Computed values

BaBe2B2O6 (space group P42/nmc); DFT (r2SCAN); net spin moment: 0.0 μ_B/atom
α-TiAu; DFT (PBE); net spin moment: 0.0 μ_B/atom
tetragonal Cs2 Cu1 Mn1 S4 (space group I-4); DFT (PBE); net spin moment: 0.2 μ_B/atom
tetragonal As1 Co1 Mn1 (space group P4/nmm); DFT (r2SCAN); net spin moment: 0.0 μ_B/atom
hexagonal Ba1 Pb1 Zn1 (space group P6₃/mmc); DFT (r2SCAN); net spin moment: 0.0 μ_B/atom
tetragonal Ag1 Ba1 F1 Se1 (space group P4/nmm); hybrid DFT (HSE06); net spin moment: 0.0 μ_B/atom
orthorhombic Er1 Ni1 Si2 (space group Cmcm); DFT (r2SCAN) (remark: 4f moments left out); net spin moment: 0.0 μ_B/atom
orthorhombic K1 Lu1 Mn2 O6 (space group Cmmm); DFT (r2SCAN); net spin moment: 0.0 μ_B/atom
Ca5La3As6 (space group R3); DFT (r2SCAN); net spin moment: 0.0 μ_B/atom
rhombohedral Mn4 Ni4 Pt1 Zn1 (space group R-3m); DFT (r2SCAN); net spin moment: 1.9 μ_B/atom
orthorhombic Co1 In1 Mn2 (space group Imm2); DFT (r2SCAN); net spin moment: 0.0 μ_B/atom; vs experiment: Co1 In1 Mn2 (F-43m): saturation moment per atom 0.475 μB (polycrystal, 5 K, SQUID)
rhombohedral I1 Sb2 Te1 (space group R-3m); r2SCAN+rVV10; net spin moment: 0.0 μ_B/atom